* PbSiO4 (space group Cmmm): GW (G0W0 from HSE06) theoretical band-gap energy 1.85 eV
* LiAgSrGe2 (space group I-4m2), keeping the SrAgCuGe2 lattice: optPBE-vdW density of states N(E) averaged over approximately E_F ± 0.2 eV 0.360 states/eV per atom
* NiS (space group F-43m): DFT (PBEsol) longitudinal wave speed c_L in a polycrystal 5.525 km s⁻¹, transverse wave speed c_T in a polycrystalline solid 1.960 km s⁻¹, Debye temperature from elastic constants 267.0 K; vs expt.: NiS (P63/mmc): Debye temperature 373 K (calorimetric, low-temperature heat capacity)
* WV4 (space group R-3m): hybrid DFT (HSE06) lowest zone-center optical phonon frequency (negative if imaginary) 178.7 cm^-1
* Y3LaO4F4 (space group I4mm): DFT (PBEsol) transverse wave speed c_T in a polycrystalline solid 2.890 km s⁻¹, Debye temperature from elastic constants 403.1 K
* RbCdAsF6 (space group P312): HSE06+BSE binding energy of the first direct exciton 1.953 eV, E_X (lowest bright state) 3.721 eV, n(589 nm) with excitonic effects 1.715
* CuCaBa (space group P4/nmm): PET-OMAD-S (machine-learned potential) (remark: without LO-TO splitting) highest Γ-point phonon frequency 171 cm^-1
* VSe (space group P63/mmc), +2% uniaxial strain along [0001], other dimensions held: MACE-MPA-0 (machine-learned potential) (remark: not the ground state) lowest zone-center optical phonon frequency (negative if imaginary) 153.3 cm^-1
* Na3H2At (space group I4/mmm), (001) biaxial strain, ε_∥ = +2%, ε_⊥ = 0: DFT (r2SCAN) mean distance to the closest neighbouring atom 2.520 Å, shortest bond length from At to its first coordination sphere 3.306 Å, first-shell At bond distance (max.) 3.306 Å
* MoTiTe4 (space group Pmmn), keeping the ZrMoTe4 lattice: r2SCAN+rVV10 density of states N(E) averaged over approximately E_F ± 0.4 eV 0.653 states/eV per atom
* orthorhombic CsPbBr3 (space group Pnma): DFT (PBEsol) (remark: without LO-TO splitting) highest Γ-point phonon frequency 145 cm^-1
* SrRbH2F (space group P4/mmm): HSE06+BSE binding energy of the first direct exciton 0.891 eV, E_X (lowest bright state) 2.854 eV, n(589 nm) with excitonic effects 1.881
* HgMn2MgTe4 (space group Pm): hybrid DFT (HSE06) (remark: not the ground state) net spin moment 1.25 Bohr magnetons per atom
* YGa3N4 (space group I-42m), on the lattice of InGa3N4: hybrid DFT (HSE06) theoretical band-gap energy 3.16 eV
* HgCdSTe (space group Pmm2), (001) biaxial strain, ε_∥ = +1.6%, ε_⊥ = 0: hybrid DFT (HSE06) theoretical minimum direct band gap 0.256 eV
* AuSr4 (space group P2/m): DFT (PBEsol) cell volume per atom 45.8 Å3/atom